Simulation summary

crystal; space group; theory; atomic volume [Å³ per atom]; observed
W₂V₂O₁₁; C2/m; r2SCAN meta-GGA; 13.2; -
VBa₃O₅; I4/mcm; r²SCAN+U; 17.4; -
BeSi₂As₂; I4̄m2; r2SCAN meta-GGA; 19.2; -
Al₂HgS₄; P4̄2c; r²SCAN+rVV10; 22.3; Al2HgS4 (I-4): volume 22.07 Å³/atom (diffraction)
La₂Te₃O₁₂; C2/c; HSE06 hybrid DFT; 15.3; -
CdBiO₂I; P4mm; r²SCAN+D4; 22.9; -
Pd5ZnSe; P4/mmm; r2SCAN meta-GGA; 15.6; -
In₃Bi₂TlS₉; P2₁/m; HSE06+D3; 22.8; -
Rh₄BaSi₃; P4/mmm; r2SCAN meta-GGA; 18.1; -
WYN₃; Pna2₁; r2SCAN meta-GGA; 12.0; -
Be₂₁Zn₆GeTe₂₈; R3; r2SCAN meta-GGA; 24.4; -
Al₇Ir₄Ru₈Cs₂Ge₃Si₂; I4/mmm; r2SCAN meta-GGA; 18.4; -
ordered Zr₃Ge₀.₅Si₀.₅; P4̄; r2SCAN meta-GGA; 20.9; -
TmSbO₄; P1̄; r2SCAN meta-GGA; 12.2; -
ordered Mg₀.₂₅Zn₀.₇₅; P6₃/mmc; r²SCAN+rVV10; 15.4; -
Sn₂Lu₂S₅; P3̄m1; HSE06+D3; 23.3; -
KNiCu5AlAs2; R3m; r2SCAN meta-GGA; 15.9; -
Ti₄Ba₇O₁₅; I4/mmm; r²SCAN+rVV10; 14.6; -
HfLu₂K₂O₆; C2/m; r2SCAN meta-GGA; 16.2; -
CuRu₈; P3̄m1; r2SCAN meta-GGA; 13.4; -
AcRuO3; Pnma; r2SCAN meta-GGA; 13.1; -
HgCaO₂; R3̄m; r²SCAN+rVV10; 17.0; -
CuNdLiNaOSeS; Pmmn; r²SCAN+rVV10; 17.5; -
Ta₃ZnTe₆; P6₃22; r2SCAN meta-GGA; 25.7; -
Ruddlesden-Popper IrSr₂O₄; -; r2SCAN meta-GGA; 13.9; volume 13.89 Å³/atom (diffraction)
CoZr₃CsP₂S₂; R3̄m; GGA-PBEsol; 19.5; -
MnPbO₃; R3̄; r2SCAN meta-GGA; 15.8; -
ZnGa2SiN4; Pmn21; r2SCAN meta-GGA; 10.8; -
Hg₂Ag₂SiSe₃S₂; C2; r2SCAN meta-GGA; 25.3; -
Ca₂₃HgSb₈B₈O₂₄; P3; r²SCANh; 18.3; -
AlScBeO₄; Pnma; r2SCAN meta-GGA; 9.4; -
Hf₂Lu₄Na₃RbO₁₂; C2/m; r2SCAN meta-GGA; 15.8; -